Computed values

Calculations on CdCuO2 [P3m1] with LDA yield an average DOS within approximately ±0.4 eV of the Fermi level of 0.663 states/eV per atom and a largest on-site spin moment of 0.001 μB.
Calculations on the (001) surface of FeSi-type RuSi [P213] (7.0 Å film) with HSE06 yield a vacuum work function of 4.77 eV.
Calculations on a neutral Ti vacancy in TiTaSi4 [P21/m] (24-atom cell) with PBE yield an average DOS within approximately ±0.4 eV of the Fermi level of 0.312 states/eV per atom.
With PBE, we obtain for nickel-site lithium in B2 nickel monoaluminide (1 in every 16 substituted) an average DOS within approximately ±0.4 eV of the Fermi level of 0.413 states/eV per atom.
With PET-OMAD-S+D3(BJ) (machine-learned potential), we obtain for Zn5S3SeTe [Imm2] an atomic volume of 20.8 A^3/atom.
With SevenNet-0+D3(BJ) (machine-learned potential), we obtain for Y2TaNbO8 [P-1] a ΔHf of -3.17 eV per atom.
With LDA, we obtain for Si substituting for Al in rock-salt AlAs [Fm-3m] (1 in 16) an average DOS within approximately ±0.4 eV of the Fermi level of 0.386 states/eV per atom.
Calculations on a neutral vacant nitrogen site (next to 6 Nb) in TaNbN2 [P-3m1] (32-atom supercell, elemental reference states) with PET-OMat-S (machine-learned potential) yield a formation energy of 1.95 eV.
Calculations on CsKPt4Se6 [R3m] with PBEsol (remark: doubtful) yield a static relative permittivity of 12.6.
With PET-MAD-S 1.6 (machine-learned potential), we obtain for the (10-10) face of Zr2TiN3 [P-3m1] (5.5 Å thick film) a surface energy per unit area of 2.65 J/m^2.
Calculations on the (11-20) face of 2H-gallium arsenide (4.0 Å thick film) with PET-MAD-S 1.6 (machine-learned potential) yield a surface energy per unit area of 0.52 J/m^2. Experiment gives GaAs (F-43m) a surface energy of 0.73 J/m² (single crystal, (110) face, indentation bend fracture).
With r2SCAN, we obtain for Sb4S3Se3 [P21/m] an average electron effective mass of 0.34 m_e.
With PBEsol, we obtain for In4GaP5 [Imm2] a ΔHf of -0.24 eV per atom.
Calculations on the (110) face of titanium nitride (10.3 Å thick film) with MACE-MPA-0 (machine-learned potential) yield a surface energy per unit area of 2.58 J/m^2.
With PBEsol, we obtain for indium-site lead in InAlS3 [R3c] (1 in every 6 substituted) a cell length a of 6.331 Å, a c of 16.83 Å, an average nearest-neighbor distance at the 6-coordinate dopant site of 2.765 Å and a change in cell volume per atom of 1.156 %.
With LDA, we obtain for the (100) surface of Bi2NbVO8 [I-4m2] (11.1 Å film) (remark: doubtful: it includes the strain energy of another functional's geometry) a surface energy per unit area of 0.46 J/m^2.
Calculations on the (0001) face of ilmenite-type cobalt titanate (14.0 Å thick film) with PBE yield a surface energy per unit area of 0.72 J/m^2.
Calculations on the (010) face of TaW2 [Fmmm] (11.5 Å thick film) with PBEsol yield an average DOS within approximately ±0.2 eV of the Fermi level of 0.673 states/eV per atom.
Calculations on Ti2CN [R-3m] with r2SCAN yield an average DOS within approximately ±0.4 eV of the Fermi level of 0.308 states/eV per atom.
Calculations on low cristobalite (silica) with non-SCC DFTB (tight binding) yield an atomic volume of 13.5 A^3/atom. When it is measured, the volume is 14.36 Å³/atom (301 K, diffraction).
Calculations on the (110) face of palladium (4.1 Å thick film) with LDA yield a vacuum work function of 5.08 eV. Experiment gives the (110) surface of Pd (Fm-3m) a work function of 5.2 eV (single crystal, (110) face, photoemission).
Calculations on sulfur-site antimony (next to 3 Nb) in NbWS4 [P-6m2] (25% Sb-doped) with PBE+D3(BJ) yield an average DOS within approximately ±0.4 eV of the Fermi level of 0.232 states/eV per atom.
With PET-MAD-S 1.6 (machine-learned potential), we obtain for InAl3Ga2N6 [Pm] an atomic volume of 11.5 A^3/atom.
With PBE+D3(BJ), we obtain for the (001) face of theta-alumina (16.4 Å thick film) a calculated energy gap of 2.88 eV. Measurements on bulk Al2O3 (θ, C2/m) find a band gap of 7.4 eV.
With HSE06@PBE, we obtain for the (10-10) face of 2H-silicon carbide (5.4 Å slab, dangling bonds saturated with H) an E_vac − E_CBM of 1.21 eV.
Calculations on Cd4Te3S [P-43m] with PBE yield an atomic volume of 33.5 A^3/atom.
Calculations on Mn3MgC [Pm-3m] with PBEsol yield an atomic volume of 11.4 A^3/atom.
Calculations on the (11-20) face of LiCdSn [P63/mmc] (9.6 Å thick film) with PBEsol yield an average DOS within approximately ±0.2 eV of the Fermi level of 0.336 states/eV per atom.
With PBEsol, we obtain for the (010) face of TlTaS3 [Pnma] (5.2 Å thick film) an ionisation energy of 6.19 eV.
Calculations on NaCrSe2 [R-3m] with HSE06 yield a calculated max. energy gap near EF of 1.424 eV, a calculated ε(lowest unoccupied) − ε(highest occupied) of 1.424 eV and a largest on-site spin moment of 3.058 μB. Measurements on it find an ordered moment of 2.3 μB (for Cr, neutron diffraction).
With PBEsol+D3(BJ), we obtain for MgZnO2 [Cm] a calculated max. energy gap near EF of 1.720 eV and a calculated ε(lowest unoccupied) − ε(highest occupied) of 1.720 eV. Experimentally, Mg0.5Zn0.5O (alloy) has a band gap of 4.5 eV (film).
Calculations on gold-site platinum in gold diantimonide [Pa-3] (1 in every 8 substituted) with r2SCAN yield a cell length a of 6.708 Å, an average nearest-neighbor distance at the 6-coordinate dopant site of 2.715 Å and a change in cell volume per atom of -1.261 %.